compound, symmetry, system, experimental value, method, remark, result
CoNiB2, Pmn21, "(100) surface plane, 5.9 Å film", -, GGA-PBEsol, -, surface energy per unit area 3.2 J/m2
Si6SnGe5, P31m, -, -, r2SCAN meta-GGA, -, theoretical density 4.051 g/cc; average nearest-neighbor distance 2.400 Å; lattice parameter along the a axis 6.860 Å; c 6.541 Å; average distance d_avg from Ge to the 4 nearest atoms 2.431 Å; average distance d_avg from Sn to the 4 nearest atoms 2.583 Å
HfTi2N3, P-3m1, "Cl_N (next to 6 Ti), 1 in 12", -, DFT-LDA, -, average DOS within approximately ±0.4 eV of the Fermi level 0.400 states/eV per atom
rhombohedral LaGaO3, R-3c, "(11-20) surface plane, 11.1 Å film", -, MACE-MPA-0+D3(BJ) (machine-learned potential), -, surface energy per unit area 1.4 J/m2
Ga3As2Bi, Cm, -, -, PET-MAD-S 1.6 (machine-learned potential), -, G_Hill 34.86 GPa; Hill-averaged Young's modulus 86.20 GPa; polycrystalline Poisson's ratio ν (Hill average) 0.236
ZrHfO4, I-4m2, "(100) surface, 8.1 Å film", -, GGA-PBE, -, surface energy per unit area 0.9 J/m2
FeIr3, Pm-3m, "(111) surface plane, 4.3 Å film", -, PET-MAD-S 1.6 (machine-learned potential), -, surface energy per unit area 2.5 J/m2
B1 ZrN, -, "(001) surface plane, 4.6 Å film", -, GGA-PBEsol, -, surface energy per unit area 1.7 J/m2
MgSiO3, -, "slab cut parallel to the (100) plane, about 10 Å thick (on the ordered crystal's own axes), with Sn for the outermost Si", -, HSE06@PBE, -, computed VBM–CBM gap 4.2 eV
MoWS4, Cm, "sheet, 1 layer", -, PBE+D3(BJ), doubtful, conduction-band effective mass 0.44 m0
M'-type YTaO4, -, "(010) surface plane, 16.6 Å film", -, GGA-PBE, -, surface energy per unit area 0.6 J/m2
InSe, R3m, "sheet, 3 layers", "InSe (layered, R3m): electron affinity = 4.45 eV (few layers)", DFT-LDA, -, electron affinity (EA) 5.0 eV
Fe2SeTe, P-6m2, "(11-20) surface, 5.8 Å film", -, PW91, doubtful: it includes the strain energy of another functional's geometry, surface energy per unit area 0.7 J/m2
HfSiO4, F-43m, "(110) surface plane, 11.7 Å film", -, HSE06@PBE, -, computed direct band gap 2.547 eV
Ru3Ga4, C2/m, "(001) surface plane, 9.6 Å film", -, r2SCAN meta-GGA, -, E_vac − EF 4.2 eV
TiSiO4, Pmn21, "As substituting for O (next to 1 Si and 2 Ti), 6.25% As", -, BLYP, doubtful, total spin magnetic moment of the cell 0.202 μ_B; highest spin moment of any atom 0.089 μ_B
Fe3Co2Ni, P4/mmm, -, -, LAK, -, net spin moment 2.3 μB per atom
Pb2SeTe, R-3m, "Bi_Pb, 1 in 14", -, MACE-MPA-0 (machine-learned potential), -, substitution energy 0.5 eV
Cd5S2SeTe2, R3m, "(11-20) surface plane, 6.5 Å film", -, GGA-PBE, -, valence band maximum below the vacuum level 5.3 eV
3R-NbSe2, -, "two-dimensional crystal, 4 layers", "bulk NbSe2 (2H, P63/mmc): band gap = 0 eV (a metal, no gap)", optB86b-vdW, -, computed VBM–CBM gap 0.0 eV
TiNb2CN2, Imm2, "(010) surface plane, 4.3 Å film", -, GGA-PBEsol, -, E_vac − EF 3.1 eV
HfZr2TiO8, C222, "Hf_Zr[0], 36-atom cell, from the pure elements", -, GGA-PBEsol, -, formation energy E_f -0.2 eV
Ga2TeS, -, two-dimensional crystal, -, r2SCAN meta-GGA, -, maximum phonon frequency at Γ (simulation cell) 311.1 cm-1
millerite (NiS), R3m, "(11-20) surface plane, 4.7 Å film", -, r2SCAN meta-GGA, -, average DOS within approximately ±0.2 eV of the Fermi level 0.686 states/eV per atom